Simulation summary

cubic ZnRbF3
functional: PBE+D3
me*: 0.46 mₑ

K2TeOF4 (Cmcm), pressure: 4.5 GPa
functional: PET-OMat-S (machine-learned potential)
cell volume per atom: 16.2 Å³/atom
measured: K2TeOF4 (Cmcm) at ambient pressure: volume 17.95 Å³/atom (diffraction)

GeSiO4 (Cmmm), -1.2% uniaxial strain along [001]
functional: GGA-PBEsol
energy difference ΔE with respect to the unstrained lattice: 2.067 meV per atom
uniaxial normal stress (compression negative): -6.244 GPa

MoWSeTe3 (P3m1), (0001)-plane biaxial strain: +1.2%
functional: PBE0@PBE
theoretical lowest direct band-gap energy E_dir: 1.788 eV

Se (Pmma), (001)-plane biaxial strain: +3%
functional: r²SCAN+D4
near-Fermi-level density of states (DOS, window half-width ≈ 0.2 eV): 0.488 states/eV per atom
mean Fermi velocity ⟨vF⟩: 9.792 10⁵ m/s

Ti2CaBaO6 (P4/mmm)
functional: GGA-PBEsol
theoretical band gap Eg: 1.82 eV

Sn3Si5 (Pm), lattice parameters set to Ge3Si5 values
functional: GGA-PBE
mean distance to the closest neighbouring atom: 2.328 Å
⟨d⟩ from the Sn site to its 4 NNs: 2.493 Å

LuYLa2O6 (Pm), -3% uniaxial deformation along [001]
functional: PBE0@PBE
theoretical band gap Eg: 6.64 eV

IrRuSi4 (R-3m), lattice parameters set to RuCoSi4 values
functional: GGA-PBE
mean distance to the closest neighbouring atom: 2.391 Å
⟨d⟩ from the Ir site to its 8 NNs: 2.412 Å

Ge4SSe2Te (Pm)
functional: rVV10
cell volume per atom: 25.8 Å³/atom

ScGe2SbTe5 (P3m1)
functional: HSE06 hybrid DFT
theoretical band gap Eg: 0.66 eV

Ge5Si (P3m1), under biaxial strain of +2.25% in the (11-20) plane, other dimensions fixed
functional: GGA-PBE
mean distance to the closest neighbouring atom: 2.493 Å
shortest Si nearest-neighbour distance: 2.474 Å
maximum distance from Si to its first-shell neighbors: 2.509 Å

Cu2Ni3Co3 (Pmm2)
functional: WC
net magnetization: 0.82 μ_B/atom

TiZrPb2O6 (Amm2)
functional: GGA-PBEsol
theoretical band gap Eg: 2.62 eV

HfSi3O8 (P2), (001)-plane biaxial strain: +1.5%
functional: GGA-PBE
lattice parameter a: 4.467 Å
b: 5.224 Å
c: 4.697 Å
crystallographic density Dx: 5.933 g/cm3
mean distance to the closest neighbouring atom: 1.803 Å
shortest O nearest-neighbour distance: 1.717 Å

Ge2SSe (P21/m)
functional: optB88-vdW
cell volume per atom: 24.1 Å³/atom

SrCsI3 (Pm-3m)
functional: GGA-PBEsol
me*: 0.33 mₑ

RuTiCa2O6 (I4/m)
functional: SevenNet-0 (machine-learned potential)
lowest zone-centre optic mode frequency (negative when imaginary): -125.7 cm^-1

SnO, sheet, +4.8% uniaxial strain along a shortest lattice vector, other dimensions held
functional: GGA-PBE
CBM depth below vacuum: 2.54 eV

SiP2O7 (P63/m), (0001)-plane biaxial strain: +3%
functional: GGA-PBEsol
cell volume per atom: 12.3 Å³/atom
measured: unstrained SiP2O7 (P21/c): volume 10.88 Å³/atom (diffraction)

Ni3PtCo3Fe (P-4m2), +1.6% uniaxial deformation along [001]
functional: GGA-PBEsol
net magnetization: 1.23 μ_B/atom

zinc-blende ZnS, +2% uniaxial deformation along [111]
functional: revPBE+D3(BJ)
theoretical lowest direct band-gap energy E_dir: 2.218 eV
measured: unstrained ZnS (zinc-blende, F-43m): band gap 3.67 eV (298 K, direct, optical absorption)

InBiO3 (R32), +2.25% [1-100]/[11-20] shear strain
functional: GGA-PBEsol
theoretical band gap Eg: 1.66 eV

cubic perovskite PbSnO3 (Pm-3m)
functional: r2SCAN meta-GGA
formation energy from the elements: -1.58 eV per atom

6H-SiC, under biaxial strain of +2% in the (0001) plane, other dimensions fixed
functional: MACE-MPA-0 (machine-learned potential)
energy difference ΔE with respect to the unstrained lattice: 15.07 meV per atom
mean biaxial stress (tension positive): 11.00 GPa

Tl2TeCl6 (Fm-3m), -2% uniaxial strain along [001]
functional: GW (G₀W₀@PBE)
theoretical band gap Eg: 3.20 eV

Cd5Se4Te (C2/m), pressure: 0.5 GPa
functional: r2SCAN meta-GGA
cell volume per atom: 23.9 Å³/atom

Co2RhNi (P3m1), lattice parameters set to RuRhCo2 values
functional: revTPSS
near-Fermi-level density of states (DOS, window half-width ≈ 0.2 eV): 1.026 states/eV per atom
mean Fermi velocity ⟨vF⟩: 3.048 10⁵ m/s
DOS spin polarization near EF: -52.62 %
highest spin moment of any atom: 1.812 Bohr magnetons

Bi2La (Cmce)
functional: PW91
remark: doubtful
near-Fermi-level density of states (DOS, window half-width ≈ 0.4 eV): 0.471 states/eV per atom

α-V2O5 (Pmmn), at 1 GPa
functional: DFT-LDA
remark: doubtful: it relaxed to a cell whose proportions differ from the given one's by over 8%
cell volume per atom: 11.5 Å³/atom
measured: V2O5 (Pmmn) at ambient pressure: volume 12.80 Å³/atom (292 K, diffraction)

PbC3 (P-4m2)
functional: GGA-PBE
lowest zone-centre optic mode frequency (negative when imaginary): -26.66 cm^-1

Ta2NbSbO10 (Pm), -1% uniaxial strain along [100]
functional: GGA-PBE
cell volume per atom: 14.0 Å³/atom